First-principles data

Formula; Symmetry; System; Method; Volume [Å³/atom]; measured
Sc4TiN5 (scandium titanium nitride); I4/mmm; -; r2SCAN; 10.9; -
V3Mn3Fe4Si2C2; F-43m; -; r2SCAN; 10.9; -
MnFeB2; I41md; -; PBEsol; 8.0; -
Zn2ZrS4 (zinc zirconium sulfide); Cm; -; r²SCAN+rVV10; 20.6; -
Sr3Sc2P4 (strontium scandium phosphide); C2/c; -; r2SCAN; 27.7; -
NaPb3PmO5 (sodium lead promethium oxide); P21/m; -; r2SCAN; 21.3; -
CuVO3; Im-3; -; r2SCAN; 9.4; -
C5H4; Cm; -; rev-vdW-DF2; 8.4; -
CuGa2Si2 (copper gallium silicide); P-4m2; -; r2SCAN; 18.2; -
Ag2MgGeS4; Pc; -; r2SCAN; 22.4; -
Cr2SiO4; Fddd; -; r²SCAN+U+rVV10; 10.8; volume 10.89 Å³/atom (diffraction)
AgZrO3 (silver zirconium oxide); P21; -; r2SCAN; 12.5; -
SiO2; C2/m; without spin polarization; r2SCAN; 15.8; SiO2 (P3221): volume 12.56 Å³/atom (298 K, diffraction)
Ba2NiCoN2 (barium nickel cobalt nitride); C2/m; -; r2SCAN; 21.0; -
V3Ni2Si (vanadium nickel silicide); Fd-3m; -; PBEsol; 12.1; -
anatase TiO2; -; -; r2SCAN; 11.4; volume 11.36 Å³/atom (diffraction)